| crystal | space group | functional | remark | bulk modulus B [GPa] | measured |
|---|---|---|---|---|---|
| Cu | Fm-3m | r2SCAN meta-GGA | - | 164 | bulk modulus = 137 GPa (fcc, 298 K) |
| rhombohedral V$_2$O$_3$ | - | B3LYP | - | 214 | bulk modulus = 171 GPa (karelianite, isothermal, pressure derivative assumed 4, high-pressure XRD) |
| benitoite-type BaTiSi$_3$O$_9$ | - | optB86b-vdW | - | 115 | bulk modulus = 117.9 GPa (benitoite, low-pressure hexagonal, single crystal, single-crystal X-ray diffraction compression) |
| L12 ZrRh$_3$ | Pm$\bar{3}$m | r2SCANh | - | 239 | - |
| portlandite Ca(OH)$_2$ | - | PBE0, Reuss's bound, as under hydrostatic pressure | - | 22 | bulk modulus = 37.8 GPa (powder, static compression) |
| La3S4 | I-43d | r2SCAN+rVV10 | - | 84 | bulk modulus = 74 GPa |
| brucite Mg(OH)$_2$ | - | r2SCAN+D4, Reuss's bound, as under hydrostatic pressure | - | 52 | bulk modulus = 39.6 GPa (brucite (CdI2-type, trigonal), 300 K, synchrotron powder X-ray diffraction under pressure) |
| Cd2SiO4 | Fddd | LDA, Reuss's bound, as under hydrostatic pressure | - | 131 | bulk modulus = 119.5 GPa (thenardite structure, high-pressure structure refinement) |
| L12 ScAl$_3$ | Pm$\bar{3}$m | r2SCANh | - | 96 | bulk modulus = 99 GPa (L1_2, 298 K) |
| NaVSi$_2$O$_6$ pyroxene | - | vdW-DF2 | - | 110 | bulk modulus = 114.7 GPa (single crystal, single-crystal XRD in diamond-anvil cell to 11 GPa) |
| MnAl2O4 spinel | Fd-3m | revPBE+D3 | D3 may have made this false | 186 | bulk modulus = 200 GPa (single crystal, Brillouin scattering) |
| rutile-type FeF$_2$ | - | DFT (PBE) | - | 95 | bulk modulus = 100 GPa (rutile, single crystal, 298 K, isothermal, K' fixed at 4.65, X-ray diffraction compression) |
| HgIn2Te4 | I-42m | r2SCAN+rVV10 | - | 30 | bulk modulus = 29.9 GPa (defect stannite, single crystal, ultrasonic pulse superposition) |
| cubic perovskite SrTiO$_3$ | - | r2SCAN meta-GGA | - | 190 | bulk modulus = 177 GPa (cubic perovskite, 298 K) |
| sodium bromate | P2_13 | vdW-DF3-opt2 | - | 33 | bulk modulus = 30.8 GPa (298 K, adiabatic) |
| BaV2O6·H2O | P212121 | vdW-DF-cx | - | 34 | - |
| CuAs$_2$O$_4$ | P4$_2$/mbc | vdW-DF2, Reuss's bound, as under hydrostatic pressure | - | 22 | - |
| rhombohedral B4C | R-3m | BEEF-vdW | - | 225 | bulk modulus = 248 GPa |
| KAl$_3$(SO$_4$)$_2$(OH)$_6$ | R$\bar{3}$m | BEEF-vdW | - | 50 | - |
| Rh | - | optB88-vdW | - | 259 | bulk modulus = 282 GPa (fcc) |
| hexagonal WC | - | revPBE+D3 | - | 408 | bulk modulus = 383 GPa (ceramic, hot-pressed, 2.8 wt% W2C, about 1% porosity) |
| YAB (YAl$_3$(BO$_3$)$_4$) | - | HSE06+D3, Reuss's bound, as under hydrostatic pressure | - | 204 | - |
| clinopyroxene CaMgSi$_2$O$_6$ | - | r2SCANh | - | 118 | bulk modulus = 114.4 GPa (diopside, 298 K, isothermal) |
| Ca3Al2Si3O12 | Ia-3d | vdW-DF-cx | - | 163 | bulk modulus = 168.4 GPa (grossular garnet, 298 K, adiabatic, Brillouin scattering) |